Computed values

At the MGGAC level, Pb substituting for Ge in PdTi2Ge2 [P4/mbm] (25% Pb) shows a density of states within about 0.4 eV of the Fermi level of 0.747 states/eV per atom.

According to OFR2, RuSn₂ [#140] has a volume of 19.3 Å³ per atom. In experiments on RuSn2 (I4/mcm), the volume is 19.37 Å³/atom (diffraction).

At the HISS+SOC level, a substitutional platinum impurity at the cobalt site (next to 7 Si and 1 V) in VCo₂Si₃ [#160] (site fraction 1/8) shows a density of states within about 0.4 eV of the Fermi level of 0.177 states/eV per atom.

According to r²SCAN+SOC, a neutral niobium vacancy (10-fold site) in Nb₄Sn₃ [#139] (35-atom host supercell) has a density of states within about 0.4 eV of the Fermi level of 0.546 states/eV per atom.

At the EAM (force field) level, Pt₃AgAuCu₂ [#1] shows a volume of 14.2 Å³ per atom.

According to PBEsol+D3(BJ), a neutral antimony antisite on the zinc site in Ca₃Au₂Zn₂Sb₄ [#164] (44-atom host supercell) has a density of states within about 0.4 eV of the Fermi level of 0.180 states/eV per atom.

At the r2SCAN meta-GGA level, Cd₃SnS₂TeSe [#25] shows a density of states within about 0.4 eV of the Fermi level of 0.121 states/eV per atom and an energy of mixing from Cd3SnS2Se2 and Cd3SnS2Te2 in the Pmm2 structure of 8.787 meV/atom.

At the r²SCAN+D3(BJ)-ATM level, RbK₅P₂(112̄0) [#156] (film thickness 5.7 Å) shows an electron affinity of 1.68 eV.

At the SCAN level, a neutral selenium antisite on the carbon site in Hf₄AlC₂Se [#187] (relative to the pure elements, supercell of 32 atoms) (remark: doubtful: it includes the strain energy of another functional's geometry) shows a formation energy of 2.15 eV.

According to PET-MAD-S 1.6 (machine-learned potential), MgSc₃Ir₂ [#123] has a bulk modulus of 73 GPa.

According to rSCAN, BaPbCl₄(101) [#123] (film thickness 16.3 Å) has a calculated band gap of 3.66 eV.

At the DFT (PBEsol) level, a substitutional lead impurity at the antimony site in Mo₅Sb₄ [#87] (site fraction 1/12) shows a substitution energy of 0.94 eV.